{"compound": "trigonal HfSnS4", "space_group": "P-3m1", "method": "rev-vdW-DF2", "lowest optical phonon at the zone centre (negative if imaginary) [cm⁻¹]": 33.63}
{"compound": "rutile FeF2", "experiment": "ordered moment 4 μB (for Fe, 23 K)", "method": "PBE+U", "remark": "not the ground state", "largest spin moment on one atom [μB]": 3.666}
{"compound": "trigonal ZnHgS2", "space_group": "P3m1", "method": "HSE06@PBE", "calculated smallest direct gap [eV]": 1.304}
{"compound": "Al6P5N", "space_group": "P31m", "system": "-1.2% biaxial strain in the (0001) plane", "method": "GFN1-xTB (tight binding)", "volume [Å³/atom]": 19.5}
{"compound": "NaBi2", "space_group": "Fd-3m", "method": "SevenNet-0 (machine-learned potential)", "volume [Å³/atom]": 34.6}
{"compound": "orthorhombic Ge5Sn3", "space_group": "Amm2", "system": "at 5 gigapascals", "method": "PBEsol", "remark": "doubtful", "density of states within about 0.2 eV of the Fermi level [states/eV per atom]": 0.068}
{"compound": "tetragonal SeO2", "space_group": "P41212", "experiment": "SeO2 (P42/mbc): volume 14.75 Å³/atom (286 K, diffraction)", "method": "PBE", "volume [Å³/atom]": 16.2}
{"compound": "trigonal Ga2SeS", "space_group": "P-3m1", "method": "PBE+D3(BJ)", "bulk modulus [GPa]": 33}
{"compound": "trigonal VTiZrN3", "space_group": "P3m1", "method": "PBEsol", "volume [Å³/atom]": 9.8}
{"compound": "trigonal Al3Ga5Se8", "space_group": "P3m1", "system": "under biaxial strain of +1% in the (0001) plane", "method": "r2SCAN", "calculated smallest direct gap [eV]": 1.468}
{"compound": "NaCl-type BaS", "system": "uniaxial strain ε = +2% along [001]", "experiment": "unstrained BaS (Fm-3m): band gap 3.88 eV", "method": "PBE+D3", "calculated band gap [eV]": 2.20}
{"compound": "rhombohedral Cd5S3Te2", "space_group": "R3m", "method": "PBE", "formation energy [eV/atom]": -0.53}